Computed values

rev-vdW-DF2 run on CsIn5S8 (space group C2/m), neutral In vacancy (site 3 of 3), 42-atom cell finished: calculated largest energy gap near the Fermi level = 0.831 eV, calculated electronic gap between occupied and empty levels = 0.000 eV
PBEsol run on α-silver aluminium oxide, P_Al defect, 1 out of 7 finished: calculated largest energy gap near the Fermi level = 0.782 eV, calculated electronic gap between occupied and empty levels = 0.000 eV; vs lab value: undoped AgAlO2 (R-3m): optical gap = 3.6 eV (powder, diffuse reflectance)
HLE16 run on francium thallium fluoride FrTl2F7 (space group Cmmm), F_i[0] defect, periodic cell with 30 atoms finished: calculated largest energy gap near the Fermi level = 2.143 eV, calculated electronic gap between occupied and empty levels = 0.449 eV
r2SCAN run on magnesium lead manganese oxide Mg2PbMnO6 (space group R3), Li_Mg defect (site 1 of 2), 1 out of 8 finished: calculated largest energy gap near the Fermi level = 1.574 eV, calculated electronic gap between occupied and empty levels = 0.000 eV
HSE06 run on scandium indium chromium oxide ScIn2CrO6 (space group R3), Mn_Cr defect, 1 out of 4 finished: calculated largest energy gap near the Fermi level = 2.642 eV, calculated electronic gap between occupied and empty levels = 2.642 eV, net spin magnetic moment per cell = 13 μ_B, maximum local spin moment = 3.528 μ_B
B1WC run on Li4NpO5 (space group I4/m) (remark: doubtful) finished: calculated largest energy gap near the Fermi level = 3.375 eV
HSE06 run on GaAlPAs (space group P3m1) finished: calculated largest energy gap near the Fermi level = 1.961 eV, calculated electronic gap between occupied and empty levels = 1.961 eV
PBE0 run on indium orthovanadate-V finished: calculated largest energy gap near the Fermi level = 3.878 eV, calculated electronic gap between occupied and empty levels = 3.878 eV